DFT results

Within r²SCAN, NbO<sub>4</sub>Sc (I4<sub>1</sub>/a, no. 88) is found to have an electron effective mass of 1.84 m_e. The (11-20) surface of Ga2AlAs3 (P3m1) (10.2 Å film) was studied in GGA-PBE, where its ionization potential equals 5.07 eV. Within GGA-PBEsol, Pb substituting for Al in TiCo4Al (F-43m) (1 in 4) is found to have a density of states within about 0.4 eV of the Fermi level of 1.292 states/eV per atom, a spin polarisation near the Fermi level of -23.03 % and a largest spin moment on one atom of 0.502 μB. As measured, InSe (layered, R3m) has an electron affinity of 4.45 eV (few layers). A 2D sheet of monoclinic InSe (C2/m, no. 12) (2-layer) was studied in DFT-LDA, where its electron affinity equals 4.14 eV. Within GGA-PBEsol, the (11-20) surface of MgN<sub>2</sub>Re (P6<sub>3</sub>/mmc, no. 194) (7.2 Å thick film) is found to have a density of states within about 0.2 eV of the Fermi level of 0.498 states/eV per atom. Within MACE-MPA-0 (machine-learned potential), TaP (P-6m2) is found to have a formation energy of -0.85 eV/atom. Within GGA-PBE, Ta substituting for Ti in Ti3MnO8 (P63mc) (1 in 6) is found to have a net spin moment of the cell of 7 μB and a largest spin moment on one atom of 3.553 μB. Hf<sub>2</sub>O<sub>8</sub>SiSn (I-4m2, no. 119) was studied in GGA-PBE (remark: doubtful), where its shear modulus (Hill average) equals 64.76 GPa, its Poisson's ratio (Hill average) equals 0.349, its longitudinal speed of sound in a polycrystal equals 6.263 km/s, its transverse speed of sound in a polycrystal equals 3.015 km/s and its elastic Debye temperature equals 437.5 K. Neutral boron at an interstitial site in MoN<sub>2</sub>W (P3m1, no. 156) (36-atom host supercell) was studied in GGA-PBE, where its largest shift of a host atom equals 1.109 Å. Within GGA-PBEsol, a neutral aluminum-site vacancy in AlGa<sub>2</sub>N<sub>3</sub> (Imm2, no. 44) (30 atoms per supercell, pure elements as reference) is found to have a formation energy of 9.33 eV. The (110) surface of GeO<sub>4</sub>Si (I4<sub>1</sub>md, no. 109) (4.3 Å thick film) was studied in GGA-PBE (remark: doubtful: it includes the strain energy of another functional's geometry), where its surface energy equals 0.81 J/m2. In experiments on Fe (γ, Fm-3m), the mean surface energy is 2.1 J/m² (polycrystal). Within GGA-PBEsol, the (001) surface of gamma-Fe (7.0 Å thick film) (remark: not the ground state; doubtful: it includes the strain energy of another functional's geometry) is found to have a surface energy of 3.07 J/m2. Within r2SCAN+D3(BJ), a 2D sheet of PtSSe (P2<sub>1</sub>/m, no. 11) (2-layer) is found to have an electron affinity of 4.67 eV. Oxygen-site nitrogen (3-fold site) in LiNaNb<sub>2</sub>O<sub>6</sub> (R3, no. 146) (8.33% N doping) was studied in GGA-PBEsol, where its net spin moment of the cell equals 0.999 μB and its largest spin moment on one atom equals 0.482 μB. Tellurium-site phosphorus (site 2 of 2) in Cd<sub>6</sub>SSe<sub>3</sub>Te<sub>2</sub> (P3m1, no. 156) (substitution level 1/6) was studied in r²SCAN (remark: doubtful), where its net spin moment of the cell equals 0.321 μB and its largest spin moment on one atom equals 0.041 μB. Ag<sub>3</sub>PS<sub>4</sub> (Pmn2<sub>1</sub>, no. 31) was studied in GGA-PBE (remark: doubtful: it includes the strain energy of another functional's geometry), where its formation energy equals -0.17 eV/atom. SiTi (Cmmm, no. 65) was studied in GGA-PBEsol, where its density of states within about 0.4 eV of the Fermi level equals 0.604 states/eV per atom. The (111) surface of L12 Ni<sub>3</sub>Pd (8.4 Å thick film) was studied in DFT-LDA, where its work function equals 5.43 eV. Nowotny–Juza AsCdLi was studied in rev-vdW-DF2 (remark: doubtful), where its longitudinal speed of sound in a polycrystal equals 3.987 km/s, its transverse speed of sound in a polycrystal equals 2.245 km/s and its elastic Debye temperature equals 268.1 K. As measured, Co (cubic close-packed (fcc), nanocrystalline, Fm-3m) has an ordered moment of 1.8 μB (film, 21.6 nm, for Co, 300 K, SQUID magnetometry). Within GGA-PBE, Co (Fm-3m, no. 225) is found to have a density of states within about 0.4 eV of the Fermi level of 1.086 states/eV per atom, a spin polarisation near the Fermi level of -65.00 % and a largest spin moment on one atom of 1.607 μB. The (110) surface of CGeSi<sub>4</sub> (P-1, no. 2) (13.8 Å thick film) was studied in GGA-PBEsol, where its electron affinity equals 4.80 eV. Within GGA-PBE, MoNiTiW (F-43m, no. 216) (remark: without LO-TO splitting) is found to have a highest zone-center phonon of 248 cm-1. Within WC, the (001) surface of PdSi (P2<sub>1</sub>3, no. 198) (7.3 Å thick film) is found to have a density of states within about 0.2 eV of the Fermi level of 0.335 states/eV per atom. The (010) surface of AlAs<sub>2</sub>Ga (Cm, no. 8) (6.0 Å thick film) was studied in DFT-LDA, where its ionization potential equals 5.57 eV.